Compound	Symmetry	Case	Functional	Remark	Result	expt.
RuCoNi2Si8	R-3m	-	GGA-PBE	-	cell volume per atom 13.6 Å³ per atom	-
α-cobalt	-	relaxed from P-3m1	SevenNet-l3i5 (machine-learned potential)	-	total energy relative to the hexagonal close-packed (A3) phase 0.00 meV/atom	-
Ti3NbSi8	Pmm2	-	GGA-PBEsol	-	unit-cell parameter a 3.519 Å; b 3.570 Å; c 13.44 Å; density 4.536 g/cc; average nearest-neighbor distance 2.495 Å	-
Sn2RbPCl6	P4/mmm	(100)-plane biaxial strain: +1.2%	GGA-PBEsol	-	average DOS within approximately ±0.2 eV of the Fermi level 1.413 states/eV per atom; energy difference ΔE with respect to the unstrained lattice 1.879 meV/atom; ⟨σ_∥⟩ (tension positive) 0.800 GPa	-
defect chalcopyrite Al2CdTe4	I-4	-	r2SCAN+rVV10	-	calculated E_g 2.02 eV	-
NiCo3Ge2	Pm	-	vdW-DF-cx	-	calculated E_g 0.00 eV	-
FeNbO4 (iron(III) niobate)	Cmmm	-	MACE-MPA-0 (machine-learned potential)	not the ground state	bulk elastic modulus 197 GPa	-
half-Heusler NiTiSi	-	-	SevenNet-0+D3(BJ) (machine-learned potential)	-	frequency of the lowest Γ-point optical mode (negative values denote imaginary frequencies) 233.2 cm⁻¹	-
orthorhombic SiSe2	Ibam	-	PBEsol+D3(BJ)	doubtful: it relaxed to a cell whose proportions differ from the given one's by over 8%	calculated smallest direct gap 1.465 eV	-
LiInS2	Pna21	+0.75% shear strain between [100] and [010]	HSE06@PBE	-	calculated E_g 3.12 eV	unstrained LiInS2 (orthorhombic, Pna21): band gap 3.57 eV
PbTiCSn	P3m1	-	GGA-PBE	-	average DOS within approximately ±0.4 eV of the Fermi level 0.495 states/eV per atom	-
PbHfO3 (lead hafnate)	Amm2	-	GGA-PBEsol	-	formation enthalpy -2.66 eV per atom	-
CoTi3O7	R-3	-	PBE+U	-	magnetic moment 0.27 μ_B/atom	-
TaTiHfN3	P3m1	-	LDA	-	unit-cell parameter a 3.072 Å; c 7.496 Å; density 12.18 g/cc; average nearest-neighbor distance 2.155 Å	-
ordered WSe1.75Te0.25	Pm	(001)-plane biaxial strain: -1.6%	GFN1-xTB (tight binding)	doubtful: it relaxed to a cell whose proportions differ from the given one's by over 8%	energy difference ΔE with respect to the unstrained lattice 5.996 meV/atom; ⟨σ_∥⟩ (tension positive) -3.268 GPa	-
Zn2Ti	P6_3/mmc	-	PET-OMat-S (machine-learned potential)	-	cell volume per atom 15.2 Å³ per atom	volume 15.19 Å³/atom (diffraction)
AuRbSe	Cmcm	(100)-plane biaxial strain: +1.6%	GGA-PBEsol	-	frequency of the lowest Γ-point optical mode (negative values denote imaginary frequencies) 10.85 cm⁻¹; average ε_∞ 4.736; mean long-wavelength refractive index 2.176	-
TiVCN	R3m	under uniaxial strain of +2.4% in the [0001] direction	GFN1-xTB (tight binding)	-	energy difference ΔE with respect to the unstrained lattice 3.892 meV/atom; uniaxial tensile stress (negative in compression) 6.309 GPa	-
hexagonal sodium antimonide	-	-	LDA	-	cell volume per atom 27.4 Å³ per atom	volume 29.48 Å³/atom (diffraction)
MoSnS4	P3m1	pressurized to 8 GPa	rev-vdW-DF2	-	relative volume change -12.43 %	-
AgNa3O	Pm-3m	-	MACE-MPA-0 (machine-learned potential)	-	formation enthalpy -0.72 eV per atom	-
delta′-niobium nitride	P6_3/mmc	-	PET-OMAD-S (machine-learned potential)	-	bulk elastic modulus 294 GPa	NbN (hexagonal epsilon-NbN, P63/mmc): bulk modulus 360 GPa (powder, synchrotron XRD in diamond-anvil cell)
Ti2PbCaO6	P4/mmm	-	GGA-PBEsol	-	calculated smallest direct gap 2.061 eV	-
Al3TiC3	P6_3/mmc	-	GGA-PBE	doubtful: the average over energy may be far from the value at the Fermi level itself, and can even change the other way	average DOS within approximately ±0.4 eV of the Fermi level 0.222 states/eV per atom	-
LuYO3	I4/mcm	-	GGA-PBEsol	-	cell volume per atom 13.4 Å³ per atom	-
ordered ZnS0.25Se0.5Te0.25	P3m1	(0001)-plane biaxial strain: +1.6%	GGA-PBE	-	hole eff. mass (directional harmonic avg.) 0.252 m₀	-
ZnK4SbAs	R3m	-	GGA-PBE	doubtful	hole eff. mass (directional harmonic avg.) 1.768 m₀	-
Ni2Fe	I4/mmm	-	EAM (force field)	-	cell volume per atom 10.5 Å³ per atom	-
NiSb2 (nickel diantimonide)	Pnnm	+2.4% biaxial strain in (001), no Poisson relaxation	GGA-PBE	doubtful	energy difference ΔE with respect to the unstrained lattice 15.28 meV/atom	-
ReTiS4	P-6m2	pressurized to 2 GPa	r2SCAN+rVV10	-	average DOS within approximately ±0.2 eV of the Fermi level 0.694 states/eV per atom	-
MgB2HfO6	R-3	-	GW (G0W0@PBE)	-	calculated E_g 7.51 eV	-
ordered InGa0.5Al0.5O3	P-6m2	(11-20)-plane biaxial strain: +2%	HSE06@PBE	-	calculated E_g 3.25 eV	-